* BaCaF4 (R-3m), (11-20) surface, 8.4 Å film: PBE+D3(BJ) theoretical smallest valence-to-conduction band gap at the same k-point 5.512 eV
* InLiSe2 (Pna2_1, #33), neutral lithium-on-indium antisite defect (LiIn), 32-atom cell: HSEsol theoretical largest eigenvalue gap in the neighborhood of the Fermi level 2.065 eV, theoretical energy of the lowest unoccupied state relative to the highest occupied state 0.171 eV, M_tot per cell 2 μ_B, largest on-site spin moment 0.244 μ_B; vs measured: undoped InLiSe2 (Pna21): band gap 2.83 eV (298 K)
* AlGa2P2As (P3m1, #156), substitutional tin impurity at the phosphorus site (SnP) (next to 1 Al and 3 Ga), 25% Sn: DFT (LDA) (remark: doubtful) M_tot per cell 0.306 μ_B, largest on-site spin moment 0.104 μ_B
* Be2B, (111) film, about 11 Å thick, with Mn for the outermost Be: DFT-PBEsol net magnetic moment μ 0.5 μ_B/atom
* δ′-NbN (P6_3/mmc, #194), (10-10)-oriented surface, 5.1 Å film: rev-vdW-DF2 D(E) averaged from about 0.2 eV below to about 0.2 eV above E_F 0.800 states/eV per atom
* CsI (Fm-3m), (110) surface, 13.5 Å film: SCAN theoretical energy gap 4.1 eV; vs measured: bulk CsI (Pm-3m): optical gap 5.88 eV (9 K, three-photon spectroscopy)
* CoScTe (P-43m, #215), neutral cobalt-on-scandium antisite defect (CoSc) (4-fold site), 24-atom cell: DFT-PBEsol average outward displacement of the defect's nearest neighbors -0.068 Å, maximum host-atom displacement 0.217 Å
* KO3Cl phase II (R3m), (11-20) surface, 11.4 Å film: DFT-PBE (remark: doubtful: it includes the strain energy of another functional's geometry) surface energy 0.1 J/m2
* AlCu2Ni (R-3m, #166), (11-20)-oriented surface, 5.2 Å film: EAM (force field) surface energy 1.6 J/m2
* NbHfC2 (P3m1, #156), substitutional silicon impurity at the carbon site (SiC), 1 in 18: DFT-r2SCAN length of lattice vector a 3.239 Å, c-axis lattice parameter 5.331 Å, mean distance between the dopant and its 8 nearest neighbours 2.480 Å, change in cell volume per atom 2.898 %
* ordered Cd0.5Hg0.5Se0.25Te0.75 (R3m, #160), (11-20)-oriented surface, 9.3 Å film: PET-OMAD-S (machine-learned potential) surface energy 0.2 J/m2
* monoclinic Li2CO3, (001)-oriented surface, 5.8 Å film: HSE06@PBE ionization potential 7.4 eV